Task: estimate the optB86b-vdW result for PbO-type FeSe.
Answer: longitudinal speed of sound 3.20 km/s, transverse speed of sound 1.98 km/s and Debye temperature 230 K
When FeSe (P4/nmm) is measured, the Debye temperature is 210 K (calorimetric, specific heat).

Q: What does DFT-r2SCAN give for cubic CoSe2 [Pa-3]?
A: The longitudinal speed of sound is 4.89 km/s and the transverse speed of sound is 2.80 km/s.

Q: What does BEEF-vdW give for hcp Re [P63/mmc]?
A: The longitudinal speed of sound is 5.34 km/s, the transverse speed of sound is 2.90 km/s and the Debye temperature is 391 K.
Measurements on it find a longitudinal speed of sound of 5.36 km/s (298 K), a transverse speed of sound of 2930 m/s (hcp) and a Debye temperature of 415 K (hcp).

Task: estimate the AM05 result for rock-salt HfN [Fm-3m].
Answer: longitudinal speed of sound 6.06 km/s, transverse speed of sound 3.45 km/s and Debye temperature 500 K
When it is measured, the Debye temperature is 421 K (B1, calorimetric, computed per mole of metal atoms only, low-temperature specific heat).